Computed values

We ran r2SCANh on rhombohedral AlNdO3 (remark: 4f levels left out) and found that its calculated bandgap energy is 5.6 eV.
We ran r2SCAN+D3 on Magnéli phase Ti4O7 and found that its calculated bandgap energy is 0.0 eV. Measurements on Ti4O7 (phase not stated) find an optical gap of 0.25 eV (low-temperature phase, approximate, optical absorption onset).
When LaOBr (P4/nmm) is calculated with MS2, the calculated bandgap energy is 4.2 eV. In the lab, it shows a band gap of 5.35 eV (powder, diffuse reflectance).
We ran PBE0 on cubic V4GaS8 and found that its calculated bandgap energy is 1.7 eV. In the lab, it shows a band gap of 0.26 eV (cubic lacunar spinel, single crystal, 300 K, infrared reflectivity).
When Cd2SrSb2 (P-3m1) is calculated with HSE06+D3, the calculated bandgap energy is 0.8 eV.
We ran HISS on inverse spinel NiFe2O4 (Imma) (on the r2SCAN+U structure) and found that its calculated bandgap energy is 3.5 eV.
We ran r2SCANh on Pb2NbO8Se2Cl (P2_1) (at the r2SCAN geometry) and found that its calculated bandgap energy is 3.5 eV. In the lab, Pb2NbO8Se2Cl (monoclinic) shows a band gap of 3.67 eV.
We ran vdW-DF3-opt2 on Sn3HgCs2S8 (P2_12_12_1) and found that its calculated bandgap energy is 1.4 eV. As measured, it has a band gap of 2.72 eV (orthorhombic).
When rutile PbO2 is calculated with DFT (PBE), the calculated bandgap energy is 0.0 eV. In experiments on PbO2 (P42/mnm), the optical gap is 1.7 eV (β).
When InGdBa2Te5 (Cmc2_1) (geometry from r2SCAN plus rVV10 nonlocal correlation) is calculated with LC-ωPBE, the calculated bandgap energy is 5.7 eV.
When α-InCuSe2 (at the r2SCAN geometry) is calculated with PBEsol-1/2, the calculated bandgap energy is 0.8 eV. When InCuSe2 (I-42d) is measured, the band gap is 1.05 eV (chalcopyrite, p-type).
When tetragonal BiOI (P4/nmm) (geometry from r2SCAN plus rVV10 nonlocal correlation) is calculated with HISS, the calculated bandgap energy is 2.7 eV. Experiment gives it a band gap of 1.89 eV.
We ran r2SCAN0 on BiCsGeS4 (P2_1/c) and found that its calculated bandgap energy is 3.8 eV. In experiments on BiCsGeS4 (monoclinic), the band gap is 2.28 eV.
When TlGaTe2 (I4/mcm) is calculated with SCAN, the calculated bandgap energy is 0.8 eV. Experiment gives it a band gap of 1.2 eV (indirect).
We ran G₀W₀@r2SCAN with spin-orbit coupling on FeCuS2 (I-42d) (at the r2SCAN geometry) and found that its calculated bandgap energy is 0.8 eV. Experiment gives it a band gap of 0.53 eV (chalcopyrite).
When SrLiBO3 (P2_1/c) is calculated with LAK, the calculated bandgap energy is 5.0 eV. As measured, SrLiBO3 (P21/c) has an optical gap of 5.81 eV (powder, sol-gel phosphor host, Gd-doped samples studied, diffuse reflectance).
When β-Ag2Te (P21/c) is calculated with HSE06+D3, the calculated bandgap energy is 0.0 eV. In the lab, it shows a band gap of 0.06 eV.
We ran r2SCAN+rVV10, corrected for spin-orbit coupling on iridarsenite (IrAs2) and found that its calculated bandgap energy is 0.9 eV. Experimentally, it has an optical gap of 1.0 eV (298 K, approximate).
When rock-salt UO is calculated with PBE0, the calculated bandgap energy is 0.0 eV.
When cubic BaF2 (Fm-3m) is calculated with DFT (PBEsol), the calculated bandgap energy is 6.8 eV. Experiment gives it a band gap of 10.59 eV (fluorite, low temperature).
We ran B3LYP on Mn3Sm2Sb4S12 (C2/m) (remark: 4f levels left out) and found that its calculated bandgap energy is 2.5 eV. Measurements on it find an optical gap of 1.5 eV.
When rock-salt RbF (at the r2SCAN geometry) is calculated with G₀W₀@PBE, the calculated bandgap energy is 9.6 eV. Measurements on it find a band gap of 10.4 eV.
We ran LC-ωPBE on CdK3B5O10 (P2_1/c) (at the r2SCAN geometry) and found that its calculated bandgap energy is 11.3 eV.
We ran HSE06+D3 on ZnHo2BaO5 (Pnma) (remark: 4f levels left out) and found that its calculated bandgap energy is 4.7 eV.
We ran hybrid DFT (HSE06) on antifluorite Mg2Ge and found that its calculated bandgap energy is 0.5 eV. In experiments on it, the band gap is 0.54 eV (antifluorite, 298 K).
When La10OSe14 (I4_1/acd) (geometry from r2SCAN plus rVV10 nonlocal correlation) is calculated with G₀W₀@HSE06, the calculated bandgap energy is 2.8 eV.
When Re4Si7 (Cm) (on the r2SCAN structure) is calculated with PBEsol with its own U and V (remark: with U alone), the calculated bandgap energy is 0.4 eV. Measurements on ReSi1.75 (alloy, triclinic, P1) find a band gap of 0.12 eV (298 K, indirect, optical measurements).
We ran r2SCAN0 on inverse spinel In2MgS4 (Imma) (at the r2SCAN geometry) and found that its calculated bandgap energy is 3.0 eV.
When Sc2ZnS4 thiospinel (at the r2SCAN geometry) is calculated with PBEsol-1/2, the calculated bandgap energy is 1.9 eV. Experiment gives it a band gap of 2.07 eV (powder, diffuse reflectance).
When Tm2S3 (Ia-3) is calculated with r2SCANh (remark: 4f levels left out), the calculated bandgap energy is 3.2 eV. Measurements on Tm2S3 (cubic) find a band gap of 2.43 eV.
We ran rVV10 on Na2B8O13 (P21/c) and found that its calculated bandgap energy is 5.2 eV.
We ran rVV10 on Al2MnO4 spinel (Fd-3m) and found that its calculated bandgap energy is 2.1 eV.